DFT results

* In3Al2P5 (I-4m2), -1% biaxial strain in the (001) plane: PET-OMat-S (machine-learned potential) volume per atom 24 Å³/atom
* 24R-SiC, uniaxial strain ε = +0.75% along [11$\bar{2}$0]: PBE volume per atom 11 Å³/atom [measured: unstrained SiC (24-layer polytype, R3m): volume = 10.37 Å³/atom (diffraction)]
* trigonal ordered Sn$_{0.75}$Ge$_{0.25}$ (P3m1): vdW-DF volume per atom 36 Å³/atom
* tetragonal SiWO$_5$ (I4mm), P = 3 GPa: PET-OMAD-S (machine-learned potential) volume per atom 15 Å³/atom
* alpha2-Ti$_3$Al: SevenNet-l3i5 (machine-learned potential) volume per atom 17 Å³/atom [measured: volume = 16.72 Å³/atom (300 K, diffraction)]
* BiTaSe4 (Cmmm): MACE-MPA-0 (machine-learned potential) volume per atom 28 Å³/atom
* CaY2CrO6 (R-3): LAK volume per atom 13 Å³/atom
* tetragonal Cu$_3$VO$_4$ (I$\bar{4}$2m): r2SCAN+SOC volume per atom 11 Å³/atom